DFT results

r2SCAN+rVV10 gives Cd4Mg3S6Te (space group R3) a mean atomic volume of 25.0 Å³ per atom. PBE predicts that BeMnO4Si (space group Pc) has a theoretical E_gap of 2.70 eV. PBE predicts that Ti3Ni3Si2B (space group P-62m) has a calculated density of 5.78 g cm⁻³, a cohesive energy of 5.75 eV per atom and a density of states at the Fermi energy of 0.47 per eV per atom. r²SCAN gives NTi2Zn MAX phase a calculated density of 5.59 g cm⁻³, a decomposition energy ΔE_d (compound minus competing phases) of 39 meV atom⁻¹, a cohesive energy of 5.05 eV per atom and a density of states at the Fermi energy of 0.47 per eV per atom. PBE predicts that SnY3 (space group P63/mmc) has a largest local moment of 0.24 Bohr magnetons, a J_s of 0.12 T, a magnitude of the spin polarisation P at the Fermi energy of 12 % and an energy change from FM to the most stable non-FM ordering of 0.0 meV per magnetic atom. r²SCAN gives Ag4CaSi2 (space group Cmmm) (without spin polarization) a mean atomic volume of 18.6 Å³ per atom. r2SCAN+rVV10 gives Ho(OH)3 (space group R3) (remark: 4f moments left out) a magnetic moment per atom of 0.00 μ_B/atom. Experimentally, Ho(OH)3 (P63/m) has a net moment of 1.09 μB/atom (along c, by magnetisation measurements, on a single crystal). r2SCAN+rVV10 predicts that Sr2Bi5O8Cl3 (space group P4/mmm) has a magnetic moment per atom of 0.00 μ_B/atom. r2SCAN+U+rVV10 predicts that Br9Li7O2V2 (space group C2/m) has a ΔH_f of -1.70 eV per atom. r2SCAN+U gives CeNiF6 (space group R-3) (remark: the magnetic order is undecided) a largest local moment of 1.75 Bohr magnetons, a J_s of 0.19 T and an energy change from FM to the most stable non-FM ordering of 0.0 meV per magnetic atom. r2SCAN+U gives dilithium manganese silicate (space group I-4) a magnetic moment per atom of 0.00 μ_B/atom. r2SCAN+U gives BaCaFe4O8 (space group P-31m) a mean atomic volume of 14.0 Å³ per atom. Measurements on it find a volume of 13.93 Å³/atom (diffraction). PBE gives B2CaFeRh2 (space group Cmmm) a magnetic moment per atom of 0.00 μ_B/atom. PBE predicts that plumbous iodide (space group Cmce) has a magnetic moment per atom of 0.00 μ_B/atom. r²SCAN predicts that FeMnTa (space group Imma) has a calculated density of 11.89 g cm⁻³, a cohesive energy of 5.37 eV per atom and a density of states at the Fermi energy of 0.51 per eV per atom. r²SCAN predicts that BaCo2Ge2 (space group I4/mmm) has a theoretical E_gap of 0.00 eV.